Calculated properties

tetragonal Mn2Sb in P4/nmm, +1.5% uniaxial strain along [001] by PET-OMat-S (machine-learned potential) → V/N 17.0 Å³/atom [measured: unstrained Mn2Sb (P4/nmm): volume 18.17 Å³/atom (diffraction)]
ScInN2 in P4/mmm by LDA → V/N 11.7 Å³/atom
ordered W0.5Mo0.5O3 in No. 139, at a pressure of 7.5 GPa by PBEsol → V/N 13.3 Å³/atom
ScB4As5 in No. 160 by r²SCAN → V/N 15.6 Å³/atom
Mo in No. 229 by LDA → V/N 15.0 Å³/atom [measured: volume 15.57 Å³/atom (diffraction)]
AlLuO3 in No. 160 by PBE → V/N 11.7 Å³/atom
Hf3N4 in No. 227 by LDA (remark: doubtful) → V/N 12.7 Å³/atom [measured: Hf3N4 (I-43d): volume 10.75 Å³/atom (diffraction)]
Sn2Fe3Mn3 in No. 187 by PET-OMat-S (machine-learned potential) → V/N 14.2 Å³/atom
Sn2CuAg5 in No. 25, uniaxially strained by -4.5% along [100] by PBEsol → V/N 17.4 Å³/atom
SnZnCu2Se4 in No. 121, uniaxially strained by -0.8% along [100] by PBE → V/N 23.9 Å³/atom [measured: unstrained SnZnCu2Se4 (I-42m): volume 22.93 Å³/atom (diffraction)]
KMnPO4 in P-1 by PBE+U → V/N 15.9 Å³/atom
ordered Ge0.75Sn0.25I2 in No. 156 by optB88-vdW → V/N 37.8 Å³/atom
SnPbO2Te in No. 107 by PBEsol → V/N 19.3 Å³/atom
CrBiO3 in No. 99, at a pressure of 6 GPa by LDA → V/N 11.1 Å³/atom [measured: CrBiO3 (C2/c) at ambient pressure: volume 11.79 Å³/atom (130 K, diffraction)]
Sn2Ge5Si in R3m, -1% biaxial strain in the (0001) plane by PBEsol → V/N 24.8 Å³/atom
WNbCuO6 in No. 146 by PBE → V/N 12.3 Å³/atom